First-principles data

HSE06 gives Cu2CoCrO4 [C2/m, monoclinic] (+2.4% isotropic strain within the (001) plane) a calculated band gap of 2.49 eV.
SevenNet-l3i5 (machine-learned potential) gives SrRhO6I [P312, trigonal] a lowest optical phonon at the zone centre (negative if imaginary) of 113.9 cm⁻¹.
rev-vdW-DF2 predicts that ZrW2S5Se [Cm] (+0.75% biaxial strain in the (001) plane) has an energy relative to the unstrained cell of 0.834 meV/atom and a mean in-plane stress, positive in tension of 0.872 GPa.
GGA-PBEsol gives InAl2NP2 [P3m1] (at 4 GPa) a volume of 17.9 Å³/atom.
vdW-DF2 predicts that TlAlSSe [Pm, monoclinic] has a lowest optical phonon at the zone centre (negative if imaginary) of 24.38 cm⁻¹.
In the lab, S (Fddd) shows a volume of 25.52 Å³/atom (diffraction). LDA gives sulfur (S) [Cmcm, orthorhombic] (remark: doubtful: it relaxed to a cell whose proportions differ from the given one's by over 8%) a volume of 20.7 Å³/atom.
GGA-PBEsol predicts that Ta3MoW4 [Cmmm, orthorhombic] has a bulk modulus of 276 GPa.
SCAN predicts that NbRuIrMo [Pmmm, orthorhombic] has a volume of 15.0 Å³/atom.
r2SCAN+rVV10 gives V3Nb3Ir2 [R32, rhombohedral] (remark: doubtful: it includes the strain energy of another functional's geometry) a formation energy of -0.49 eV/atom.
HSE06 predicts that Ge5SSeTe3 [Cm, monoclinic] has a volume of 25.5 Å³/atom.
PET-OMAD-S (machine-learned potential) gives Al5P4Sb [I-4, tetragonal] (-4.5% isotropic strain within the (001) plane) a volume of 20.9 Å³/atom.
In experiments on unstrained ZnS (phase not stated), the electron mobility is 180 cm²/(V s) (298 K) and the hole mobility is 10 cm²/(V s) (single crystal, 300 K). PBEsol on HSE06 bands+SOC gives 2H-zinc sulfide (sheared by +1.5% between the [0001] and [11-20] axes) an electron mobility at 300 K (mean over directions) of 439.0 cm²/(V s) and a hole mobility at 300 K (mean over directions) of 38.86 cm²/(V s).